[r2SCAN] Ti6O (P-31m), -2.4% biaxial strain in the (11-20) plane: lattice constant a = 5.039 Å, lattice constant c = 4.613 Å, density = 4.858 g/cm³, mean distance to the nearest neighbour = 2.068 Å, shortest distance from O to its first shell of neighbours = 2.055 Å, longest distance from O to its first shell of neighbours = 2.100 Å [observed: unstrained Ti6O (P-31m): a = 5.13, c = 4.74 Å (diffraction)]
[PBEsol] Mn5FePt2Ni8 (P-1), -1% biaxial strain in the (001) plane: lattice constant a = 4.331 Å, lattice constant b = 6.674 Å, lattice constant c = 6.809 Å, density = 10.67 g/cm³, mean distance to the nearest neighbour = 2.468 Å, shortest distance from Ni to its first shell of neighbours = 2.451 Å
[HSE06+D3] HCl (Pnma), at 6 GPa: lattice constant a = 4.764 Å, lattice constant b = 5.182 Å, lattice constant c = 4.472 Å, density = 2.193 g/cm³, change in volume = -33.44 % [observed: HCl (cubic, Fm-3m) at ambient pressure: density = 1.469 g/cm³ (107 K)]
[PBEsol] RbCrSe2 (R-3m), spins parallel: lattice constant a = 3.822 Å, lattice constant c = 22.64 Å, density = 5.138 g/cm³, mean distance to the nearest neighbour = 2.747 Å
[r2SCAN] Fe4Ti3Si (Im-3m), at 10 GPa: lattice constant a = 5.684 Å, density = 7.147 g/cm³, mean distance to the nearest neighbour = 2.461 Å, shortest distance from Ti to its first shell of neighbours = 2.461 Å, longest distance from Ti to its first shell of neighbours = 2.461 Å, change in volume = -4.036 %
[r2SCAN] SrHg2InBi (C2/m), -1% biaxial strain in the (010) plane: lattice constant a = 12.68 Å, lattice constant b = 5.214 Å, lattice constant c = 10.10 Å, density = 9.238 g/cm³, mean distance to the nearest neighbour = 2.981 Å, shortest distance from Sr to its first shell of neighbours = 3.301 Å
[r2SCAN] HfPdSb (P-62m), +0.5% biaxial strain in the (0001) plane: lattice constant a = 7.015 Å, lattice constant c = 4.121 Å, density = 11.54 g/cm³, mean distance to the nearest neighbour = 2.730 Å, shortest distance from Sb to its first shell of neighbours = 2.632 Å, longest distance from Sb to its first shell of neighbours = 2.955 Å
[rev-vdW-DF2] ordered VSnS1.5Se2.5 (P3m1), no spin: lattice constant a = 3.561 Å, lattice constant c = 23.82 Å, density = 5.271 g/cm³, mean distance to the nearest neighbour = 2.557 Å
[r2SCAN] SrCuSeF (P4/nmm), -1.5% biaxial strain in the (001) plane: lattice constant a = 3.993 Å, lattice constant c = 9.004 Å, density = 5.763 g/cm³, mean distance to the nearest neighbour = 2.488 Å, shortest distance from Cu to its first shell of neighbours = 2.507 Å, longest distance from Cu to its first shell of neighbours = 2.507 Å [observed: unstrained SrCuSeF (P4/nmm): a = 4.063, c = 8.842 Å (diffraction)]
[r2SCAN] LaSn (Cmcm): lattice constant a = 4.837 Å, lattice constant b = 12.00 Å, lattice constant c = 4.448 Å, density = 6.625 g/cm³, mean distance to the nearest neighbour = 3.186 Å, shortest distance from La to its first shell of neighbours = 3.330 Å [observed: a = 4.763, b = 11.911, c = 4.409 Å (single crystal, single-crystal X-ray diffraction, on the paper's own axes)]
[HSE06] Sr3AsClBr2 (P4/mmm), +1% biaxial strain in the (001) plane: lattice constant a = 6.237 Å, lattice constant c = 6.267 Å, density = 3.631 g/cm³, mean distance to the nearest neighbour = 3.118 Å, shortest distance from Cl to its first shell of neighbours = 3.118 Å, longest distance from Cl to its first shell of neighbours = 3.118 Å
[r2SCAN] ordered BaMg0.75Zn0.25 (P4/mmm), -1.2% biaxial strain in the (001) plane: lattice constant a = 4.199 Å, lattice constant c = 17.82 Å, density = 3.636 g/cm³, mean distance to the nearest neighbour = 3.677 Å, shortest distance from Zn to its first shell of neighbours = 3.555 Å, longest distance from Zn to its first shell of neighbours = 3.555 Å
[r2SCAN] Cu2HgSnS4 (I-42m): lattice constant a = 5.589 Å, lattice constant c = 10.93 Å, density = 5.590 g/cm³, mean distance to the nearest neighbour = 2.358 Å, shortest distance from Cu to its first shell of neighbours = 2.308 Å, longest distance from Cu to its first shell of neighbours = 2.308 Å [observed: a = 5.566 Å (tetragonal), density = 5.56 g/cm³ (tetragonal, experimental density)]
[r2SCAN] RbCr5S8 (C2/m), +1.5% biaxial strain in the (001) plane: lattice constant a = 18.28 Å, lattice constant b = 3.551 Å, lattice constant c = 8.699 Å, density = 3.675 g/cm³, mean distance to the nearest neighbour = 2.454 Å, shortest distance from S to its first shell of neighbours = 2.362 Å [observed: RbCr5S8 (C2/m): a = 17.835, b = 3.452, c = 8.654 Å (diffraction, on the paper's own axes)]
[HSE06] Rb3RhH6 (Fm-3m), at 1.5 GPa: lattice constant a = 8.566 Å, density = 3.861 g/cm³, mean distance to the nearest neighbour = 2.036 Å, shortest distance from Rh to its first shell of neighbours = 1.657 Å, longest distance from Rh to its first shell of neighbours = 1.657 Å, change in volume = -5.360 %
[HSE06] spinel Mg2GeO4, at 5 GPa: lattice constant a = 8.170 Å, density = 4.512 g/cm³, mean distance to the nearest neighbour = 1.846 Å, shortest distance from O to its first shell of neighbours = 1.767 Å, longest distance from O to its first shell of neighbours = 1.767 Å, change in volume = -2.595 % [observed: Mg2GeO4 (spinel, Fd-3m) at ambient pressure: a = 8.225 Å; Mg2GeO4 (spinel, Fd-3m) at ambient pressure: density = 4.389 g/cm³ (single crystal, 298 K)]
[r2SCAN] Sc3CoRh2Pt6 (C2/m): lattice constant a = 9.664 Å, lattice constant b = 5.577 Å, lattice constant c = 6.826 Å, density = 14.18 g/cm³, mean distance to the nearest neighbour = 2.748 Å, β of the conventional cell = 90.06 °
[r2SCAN] Pt2B (Pnnm), at 16 GPa (remark: doubtful): lattice constant a = 4.184 Å
[r2SCAN] Y2Ni6AlTl3 (C2/m), +2% biaxial strain in the (100) plane: lattice constant a = 10.09 Å, lattice constant b = 8.529 Å, lattice constant c = 5.748 Å, density = 9.357 g/cm³, mean distance to the nearest neighbour = 2.542 Å, shortest distance from Tl to its first shell of neighbours = 2.556 Å
[r2SCAN] Pt9AuSn2 (P4/mmm), +2% biaxial strain in the (001) plane: lattice constant a = 4.082 Å, lattice constant c = 11.73 Å, density = 18.60 g/cm³, mean distance to the nearest neighbour = 2.796 Å, shortest distance from Sn to its first shell of neighbours = 2.772 Å, longest distance from Sn to its first shell of neighbours = 2.888 Å
[r2SCAN] WNi5Al4 (P4/mmm): lattice constant a = 2.796 Å, lattice constant c = 15.29 Å, density = 8.128 g/cm³, mean distance to the nearest neighbour = 2.482 Å, shortest distance from W to its first shell of neighbours = 2.635 Å, longest distance from W to its first shell of neighbours = 2.796 Å
[r2SCAN] BaSrCo4P8 (P4/mmm), +1% biaxial strain in the (001) plane: lattice constant a = 6.644 Å, lattice constant c = 5.386 Å, density = 4.948 g/cm³, mean distance to the nearest neighbour = 2.308 Å, shortest distance from Co to its first shell of neighbours = 2.166 Å, longest distance from Co to its first shell of neighbours = 2.177 Å
[HSE06+D3] POCl3 (Pmn21), at 1.5 GPa: lattice constant a = 9.191 Å, lattice constant b = 5.685 Å, lattice constant c = 4.798 Å, density = 2.031 g/cm³, mean distance to the nearest neighbour = 1.764 Å, shortest distance from P to its first shell of neighbours = 1.452 Å
[r2SCAN] Cu2SiTe3 (Cc): lattice constant a = 7.227 Å, lattice constant b = 12.60 Å, lattice constant c = 7.245 Å, density = 5.729 g/cm³, mean distance to the nearest neighbour = 2.539 Å, β of the conventional cell = 109.0 ° [observed: Cu2SiTe3 (phase not stated): density = 5.47 g/cm³]
[r2SCAN] CaPdSn2 (Cmcm), at 2 GPa: lattice constant a = 4.424 Å, lattice constant b = 11.06 Å, lattice constant c = 7.401 Å, density = 7.044 g/cm³, mean distance to the nearest neighbour = 2.834 Å, shortest distance from Ca to its first shell of neighbours = 3.026 Å [observed: CaPdSn2 (Cmcm): a = 4.427, b = 11.138, c = 7.456 Å (X-ray diffraction, on the paper's own axes)]
[r2SCAN] Ba2SrAl2SnO9 (P-3m1), +0.75% biaxial strain in the (0001) plane: lattice constant a = 5.640 Å, lattice constant c = 6.812 Å, density = 6.008 g/cm³, mean distance to the nearest neighbour = 2.110 Å, shortest distance from O to its first shell of neighbours = 1.929 Å, longest distance from O to its first shell of neighbours = 2.071 Å
[r2SCAN] VCrIr6 (P4/mmm): lattice constant a = 5.395 Å, lattice constant c = 3.818 Å, density = 18.77 g/cm³, mean distance to the nearest neighbour = 2.692 Å
[r2SCAN] Pt3Cu4 (R3m), +1% biaxial strain in the (0001) plane: lattice constant a = 2.720 Å, lattice constant c = 44.35 Å, density = 14.72 g/cm³, mean distance to the nearest neighbour = 2.574 Å, shortest distance from Pt to its first shell of neighbours = 2.625 Å, longest distance from Pt to its first shell of neighbours = 2.892 Å
[r2SCAN] NiIr5 (Cmmm), +1% biaxial strain in the (001) plane: lattice constant a = 3.853 Å, lattice constant b = 11.56 Å, lattice constant c = 3.753 Å, density = 20.26 g/cm³, mean distance to the nearest neighbour = 2.667 Å, shortest distance from Ir to its first shell of neighbours = 2.661 Å
[PBEsol] Co3Ag4Cu (P2/m), +1% biaxial strain in the (001) plane: lattice constant a = 4.781 Å, lattice constant b = 2.675 Å, lattice constant c = 8.747 Å, density = 9.989 g/cm³, mean distance to the nearest neighbour = 2.571 Å, shortest distance from Co to its first shell of neighbours = 2.457 Å
[r2SCAN] La2Pd3Au4 (Fmmm), -2% biaxial strain in the (100) plane: lattice constant a = 5.584 Å, lattice constant b = 9.215 Å, lattice constant c = 13.70 Å, density = 13.05 g/cm³, mean distance to the nearest neighbour = 2.804 Å, shortest distance from La to its first shell of neighbours = 3.097 Å
[r2SCAN] AgSe (I4/m), +1.2% uniaxial strain along [001]: lattice constant a = 8.684 Å, lattice constant c = 5.292 Å, density = 6.220 g/cm³, mean distance to the nearest neighbour = 2.546 Å, shortest distance from Ag to its first shell of neighbours = 2.546 Å, longest distance from Ag to its first shell of neighbours = 2.692 Å